crystal & space group & system & theory & remark & result & experimental value \\
\hline
Si2HCl5 & P21/c & +1.2% [001] uniaxial strain & rVV10 & - & hole effective mass m_h* harmonically averaged over directions 2.621 m_e; elastic strain energy 0.126 meV per atom; uniaxial stress σ (positive in tension) 0.130 GPa & - \\
Na2Ba2UO2S4 & P-1 & +3.6% uniaxial deformation along [001], cell otherwise fixed & PBEsol & - & hole effective mass m_h* harmonically averaged over directions 1.496 m_e; elastic strain energy 5.837 meV per atom; uniaxial stress σ (positive in tension) 2.211 GPa & - \\
CsCrTe2 & R3m & +0.5% (0001) biaxial strain & PBEsol & - & hole effective mass m_h* harmonically averaged over directions 1.978 m_e; maximum local spin moment 3.087 μB; magnetocrystalline anisotropy energy (positive for an easy axis) 0.053 meV per atom; K_MCA (> 0 for an easy axis) 0.270 MJ/m³; orbital moment m_orb of the most strongly magnetic element 0.035 μB; elastic strain energy 0.309 meV per atom & - \\
La2GeBr2 & P-3m1 & sheared by +2.25% between the [1-100] and [11-20] axes & PBEsol+D3(BJ) & doubtful: the gap is so narrow that the bands may be inverted & hole effective mass m_h* harmonically averaged over directions 0.829 m_e & - \\
C18H12P4 & P-1 & at 1 GPa & rVV10 & - & hole effective mass m_h* harmonically averaged over directions 0.792 m_e & - \\
Ti4IrRh3As4 & P-43m & - & PBEsol & - & hole effective mass m_h* harmonically averaged over directions 0.562 m_e; isotropic shear modulus μ (Hill approximation) 61.83 GPa; isotropic Young's modulus in the Voigt–Reuss–Hill (VRH) scheme 166.1 GPa; second-order elastic constant C11 234.9 GPa; second-order elastic constant C12 147.2 GPa & - \\
CIN & P4/nmm & - & OFR2 & doubtful & hole effective mass m_h* harmonically averaged over directions 2.009 m_e & - \\
ZnLa2PbO6 & R-3 & - & PBEsol & doubtful & hole effective mass m_h* harmonically averaged over directions 0.996 m_e & - \\
kyanite (Al2SiO5) & - & -2.4% [100] uniaxial strain & PBEsol & - & hole effective mass m_h* harmonically averaged over directions 2.563 m_e; elastic strain energy 5.862 meV per atom; uniaxial stress σ (positive in tension) -8.348 GPa & - \\
C10H4F3NO2S & P21/c & under 4 GPa & optB88-vdW & doubtful & hole effective mass m_h* harmonically averaged over directions 4.326 m_e & - \\
Be4Hg3S6Se & R3m & - & r2SCAN & - & hole effective mass m_h* harmonically averaged over directions 0.593 m_e & - \\
Mg3P2 & C2/m & - & r2SCAN & - & hole effective mass m_h* harmonically averaged over directions 0.500 m_e & - \\
wurtzite GaAs & P63mc & (11-20) in-plane biaxial strain of +3%, no out-of-plane cell relaxation & MS2 & doubtful: the gap is so narrow that the bands may be inverted & hole effective mass m_h* harmonically averaged over directions 0.062 m_e & unstrained GaAs (F-43m): hole mass = 0.5 m_e (298 K) \\
SrCa2MoN4 & Pmn21 & - & PBEsol & doubtful & hole effective mass m_h* harmonically averaged over directions 1.704 m_e & - \\
RuO4 & C2/c & - & r²SCAN+rVV10 & doubtful & hole effective mass m_h* harmonically averaged over directions 2.363 m_e & - \\
HgAl2Po4 & I-4 & - & PBEsol+D3(BJ) & - & hole effective mass m_h* harmonically averaged over directions 0.091 m_e & - \\
C4H6N2O4 & P-1 & - & HSE06+D3(BJ) & doubtful & hole effective mass m_h* harmonically averaged over directions 4.120 m_e & - \\
C6H3Br3 & C2/c & - & r²SCAN+D3(BJ)+SOC & - & hole effective mass m_h* harmonically averaged over directions 1.575 m_e & - \\
antifluorite Mg2C & - & -1.5% (001) biaxial strain & r2SCAN & - & hole effective mass m_h* harmonically averaged over directions 0.684 m_e; elastic strain energy 5.862 meV per atom; ⟨σ_∥⟩ (tension positive) -4.844 GPa & - \\
RbCuMnTe2 & I-4m2 & - & r2SCAN & doubtful & hole effective mass m_h* harmonically averaged over directions 0.454 m_e & - \\
Na2Se5 & C2/m & - & MGGAC & - & hole effective mass m_h* harmonically averaged over directions 0.471 m_e & - \\
SrAsH & R3m & (0001) in-plane biaxial strain of +1.5%, no out-of-plane cell relaxation & PBEsol+D3 & - & hole effective mass m_h* harmonically averaged over directions 0.231 m_e; elastic strain energy 2.402 meV per atom; ⟨σ_∥⟩ (tension positive) 1.336 GPa & - \\
Bi2O2Se & I4/mmm & +1.5% [100] uniaxial strain & r2SCAN & - & hole effective mass m_h* harmonically averaged over directions 0.510 m_e; elastic strain energy 1.687 meV per atom; uniaxial stress σ (positive in tension) 1.920 GPa & unstrained Bi2O2Se (I4/mmm): hole mass = 2.41 m_e (single crystal, longitudinal, ARPES) \\
monoclinic benzene (C6H6) & - & under 1.5 GPa & mBEEF & doubtful & hole effective mass m_h* harmonically averaged over directions 2.461 m_e & - \\
C6NH6Br3 & P21/m & - & r²SCAN+D3(BJ) & doubtful & hole effective mass m_h* harmonically averaged over directions 1.982 m_e & - \\
CdZnTe2 & P-4m2 & +3% uniaxial strain along [110] & TASK & - & hole effective mass m_h* harmonically averaged over directions 0.289 m_e; median optical transition energy 5.520 eV & - \\
LaYO3 & R-3 & +1.5% (11-20) biaxial strain & PBEsol & doubtful & hole effective mass m_h* harmonically averaged over directions 1.482 m_e & - \\
Sn2SeTe & Pmn21 & +1.6% [100] uniaxial strain & r2SCAN & - & hole effective mass m_h* harmonically averaged over directions 0.194 m_e & - \\
Li2ThBi2 & P-3m1 & under 2 GPa & PBEsol & - & hole effective mass m_h* harmonically averaged over directions 0.258 m_e & - \\
Be2Cd3SSe4 & I-4m2 & +1.5% (001) biaxial strain & mBJ & - & hole effective mass m_h* harmonically averaged over directions 0.516 m_e & - \\
Mg2PbZnTe4 & Cm & - & PBEsol & - & hole effective mass m_h* harmonically averaged over directions 0.579 m_e & - \\
thiourea (CH4N2S) phase VI & - & - & r²SCAN+D3(BJ)-ATM & - & hole effective mass m_h* harmonically averaged over directions 2.175 m_e & - \\